First-principles data

Compound, Space group, Case, Theory, Remark, Volume per atom [Å³ per atom], experiment
tetragonal BeMn3Te4, "P-4m2, tetragonal", +1.5% [110] uniaxial strain, PBEsol, -, 27.5, -
monoclinic Cu2ZnZrSe3Te, "Cm, monoclinic", -, PBEsol, -, 21.9, -
orthorhombic Ba2ZnBi2, "Ibam, orthorhombic", -, PBEsol, -, 36.6, "volume = 36.96 Å³/atom (200 K, diffraction)"
cubic CrRu3, "Pm-3m, cubic", +0.8% [001] uniaxial strain, PBEsol, -, 13.0, -
monoclinic Al4BAs3Sb2, "Cm, monoclinic", -, r²SCAN, -, 23.2, -
rhombohedral TiV2NiSi2, "R-3m, rhombohedral", (0001)-plane biaxial strain: -4.5%, r²SCAN, -, 14.9, -
Y3Rh2Pt, P4/mmm, -, r²SCAN, -, 20.3, -
trigonal NaPdAu3C6N6, "P312, trigonal", P = 12 GPa, MACE-MPA-0 (machine-learned potential), -, 13.3, -
B20-type MnGe, -, -, r²SCAN, doubtful, 13.8, -
cubic Mg2Ni, "Fm-3m, cubic", -, EAM (force field), -, 22.2, Mg2Ni (P6222): volume = 17.17 Å³/atom (diffraction)
BeTe, F-43m, -1.2% uniaxial strain along [110], r²SCAN, -, 22.5, -
trigonal ScBiH2ClI3, "P3m1, trigonal", -, r2SCAN+D3(BJ), -, 24.2, -